First-principles data

* La2Ti2O7 (P21): r2SCAN+D3 lattice constant a 7.775 Å, lattice constant b 5.540 Å, lattice constant c 13.004 Å, cell angle β 98.62 degrees [experiment: a = 7.81, b = 5.55, c = 13.02 Å (X-ray diffraction, on the paper's own axes)]
* intermetallic HoPt₃ (Pm3̄m, #221): B3LYP lattice constant a 4.147 Å [experiment: a = 4.058 Å (diffraction)]
* stolzite (lead(II) tungstate): vdW-DF3-opt2 lattice constant a 5.483 Å, lattice constant c 12.041 Å [experiment: a = 5.462, c = 12.048 Å (PbWO4-I, scheelite type)]
* AlB2-type terbium diboride: vdW-DF2 lattice constant a 3.336 Å, lattice constant c 3.989 Å [experiment: a = 3.29, c = 3.878 Å (AlB2 type)]
* MnNb2O6 (Pbcn): PBE0 lattice constant a 14.447 Å, lattice constant b 5.784 Å, lattice constant c 5.066 Å [experiment: a = 14.424, b = 5.761, c = 5.084 Å (diffraction, on the paper's own axes)]
* Heusler SnNiCu₂: AM05 lattice constant a 5.970 Å [experiment: a = 5.92 Å (Cu2AlMn type (L21))]
* gillespite I (FeBaSi₄O₁₀): r2SCAN lattice constant a 7.527 Å, lattice constant c 16.245 Å [experiment: a = 7.495, c = 16.05 Å (gillespite, X-ray diffraction)]
* ZrSe3 (P21/m): MS2 lattice constant a 5.410 Å, lattice constant b 3.762 Å, lattice constant c 9.800 Å, cell angle β 97.59 degrees [experiment: a = 5.411, b = 3.749, c = 9.44 Å (on the paper's own axes)]
* spinel mercury thioindate: AM05 lattice constant a 10.898 Å [experiment: a = 10.83 Å (spinel)]
* intermetallic HfAg (P4/nmm, #129): r2SCANh lattice constant a 3.426 Å, lattice constant c 6.596 Å
* half-Heusler BiPdGd: AM05 lattice constant a 6.668 Å [experiment: a = 6.691 Å (300 K, powder X-ray diffraction)]
* RTP (RTP): revTPSS lattice constant a 13.046 Å, lattice constant b 6.548 Å, lattice constant c 10.618 Å [experiment: a = 12.995, b = 6.518, c = 10.582 Å (diffraction, on the paper's own axes)]
* bismuth titanium oxide Bi₁₂TiO₂₀ (I23, #197): LAK lattice constant a 10.390 Å [experiment: a = 10.15 Å (sillenite, single crystal)]
* B2 ZnTm: PBEsol lattice constant a 3.459 Å [experiment: a = 3.516 Å (CsCl type, 298 K)]
* spinel cadmium dichromium tetraoxide: SCAN lattice constant a 8.592 Å [experiment: a = 8.596 Å (spinel)]
* barium bismuth indium selenide Ba₂BiInSe₅ (Cmc2₁, #36): revTPSS lattice constant a 4.342 Å, lattice constant b 19.203 Å, lattice constant c 13.180 Å [experiment: a = 4.328, b = 19.117, c = 13.181 Å (293 K, diffraction, on the paper's own axes)]